Calculated properties

Compound & Space group & System & Theory & Theoretical energy band gap [eV] & experiment \\
\hline
monoclinic InGa$_{3}$As$_{3}$Sb(0 1 0) surface & Cm, monoclinic & 10.4 Å thick layer & HSE06+D3(BJ) & 1.26 & - \\
ilmenite-type sodium niobate(10-11) surface & - & 8.9 Å thick layer & r2SCAN & 4.22 & bulk NaNbO3 (Pbcm): band gap 3.26 eV \\
CdZn4O5 & Cm & - & HSE06@PBE & 1.92 & - \\
ZrN (zirconium nitride) & - & (10-10)-oriented film, ca. 11 Å thick & LDA & 0.00 & - \\
rhombohedral CdInAlO$_{4}$(11-20) surface & R3m, rhombohedral & 6.7 Å thick layer & PBE+D3 & 1.22 & - \\
hexagonal BN (boron nitride) & P-6m2, hexagonal & - & r2SCAN & 4.90 & optical gap 6.04 eV (deep-UV cryogenic micro-photoluminescence of the exciton) \\
zinc-blende SiGe & - & - & HSE06 & 1.11 & Si0.5Ge0.5 (alloy, amorphous): optical gap 1.45 eV (film, hydrogenated a-Si,Ge:H, about 50 at.% Ge, glow discharge, Tauc plot) \\
rhombohedral Cd$_{4}$HgSSe$_{4}$ & R3m, rhombohedral & - & PBE & 0.15 & - \\
zinc-blende aluminum arsenide(1 1 0) surface & F-43m, cubic & 10.0 Å thick layer & HSE06 & 1.50 & bulk AlAs (zinc blende, F-43m): band gap 2.2 eV (300 K) \\
γ-TaNO & - & - & PBEsol & 2.19 & optical gap 2.15 eV (roughly, at an unstated temperature) \\
rhombohedral germanium telluride(11-20) surface & - & 8.4 Å thick layer & HSE06 & 1.15 & bulk GeTe (R3m): optical gap 0.8 eV (crystalline, approximate absorption edge, probably Burstein-shifted above the true gap) \\
cubic CsK$_{3}$Cl$_{4}$ & Im-3m, cubic & - & HSE06@PBE & 6.61 & - \\
3C-gallium phosphide(1 1 0) surface & - & 11.7 Å thick layer & PBEsol+SOC & 1.13 & bulk GaP (F-43m): band gap 2.24 eV (300 K) \\
rhombohedral CoNiGe$_{2}$Si$_{2}$(11-20) surface & R3m, rhombohedral & 5.8 Å thick layer & PBE & 0.00 & - \\
Li (lithium) & - & (11-20)-oriented film, ≈8 Å thick, Li → Ag substitution at the outermost Li sites & r2SCAN & 0.00 & - \\
triclinic In$_{4}$AlP$_{3}$As$_{2}$ & P1, triclinic & - & PBE+D3(BJ) & 0.52 & - \\